First-principles data

formula & symmetry & case & method & remark & calculated VBM–CBM gap [eV] & lab value \\
\hline
Zn2HgSe2Te & Cm & - & DFT-HSE06 & - & 0.32 & - \\
NiAuAg2 & R3m & - & HSEsol & - & 0.00 & - \\
zinc-blende BeS & F-43m & - & DFT-PBEsol & - & 2.91 & band gap = 5.5 eV \\
LuNbO4 & P2/c & - & DFT-HSE06 & - & 4.97 & - \\
La2Ni3Ge & P-6m2 & - & r²SCAN-L & - & 0.00 & - \\
SrCaAg2Ga2 & P-3m1 & - & DFT-HSE06 & - & 0.00 & - \\
MnAg2AuS4 & I-42m & - & WC & - & 0.00 & - \\
BaZnH2O2At2 & Cm & - & DSH & - & 4.19 & - \\
Nb3C2 & R3m & - & PBEsol+DMFT & - & 0.00 & - \\
Bi2O2S & Pnnm & - & RS-DDH & - & 1.51 & - \\
RbVOBrCl3 & P1 & - & WC & - & 0.90 & - \\
KScO2 & P6_3/mmc & constrained to the RbScO2 lattice & EV93 & - & 3.92 & - \\
HfTaN & Pmn2_1 & constrained to the HfZrN lattice & DFT (LDA) & - & 0.00 & - \\
TaPtNi2 & I4/mmm & - & DFT-r2SCAN & - & 0.00 & - \\
InAl4As3Bi2 & Imm2 & - & DFT-PBEsol & doubtful: the gap is so narrow that the bands may be crossed or inverted & 0.09 & - \\
MgLaAg2Al & I-4m2 & constrained to the MgLaCu2Al lattice & HSEsol & - & 0.00 & - \\
SnSTe & F-43m & - & HSE12 & doubtful & 0.51 & - \\
tetragonal Pt2Si & - & +5.4% shear, axes [110] and [001] & DFT-HSE06 & - & 0.00 & - \\
B2PAs & I-42d & - & DFT-HSE06 & - & 1.88 & - \\
Ti3MoC3N & R3m & - & DFT-HSE06 & - & 0.00 & - \\
Ga2In3N5 & R3m & - & DFT-PBEsol & doubtful: the gap is so narrow that the bands may be crossed or inverted & 0.02 & - \\
MgZrO3 & R-3 & - & WC & - & 4.53 & - \\
Zr3RhCu2Al3 & P-62m & - & HSE12s+SOC & - & 0.00 & - \\
Cd2OTe & Pnma & - & DFT-r2SCAN & - & 0.00 & - \\
Ti2PtPd & Cmmm & - & vdW-DF-cx & - & 0.00 & - \\
TaRu2 & P6_3/mmc & - & DFT-HSE06 & - & 0.00 & - \\
ZnTe & Pnma & - & HSEsol & doubtful: the cell may not be fully relaxed & 2.25 & ZnTe (F-43m): band gap = 2.39 eV (2 K) \\
InAl5PAs5 & Pmm2 & P = 4 GPa & DD-r²SCANH & - & 2.05 & - \\
MgZnSe2 & R3m & ε_biax = +3% in the (0001) plane, all other strains zero & DFT-HSE06 & - & 2.42 & - \\
Sc2TiIr3 & P2/m & - & AM05 & - & 0.00 & - \\
PbMgC2O6 & R-3 & on the lattice of BaMgC2O6 & DFT-HSE06 & - & 5.56 & - \\
Ag2In2SeS3 & C2 & (001) biaxial strain, ε = +1.5% & TASK & - & 1.46 & - \\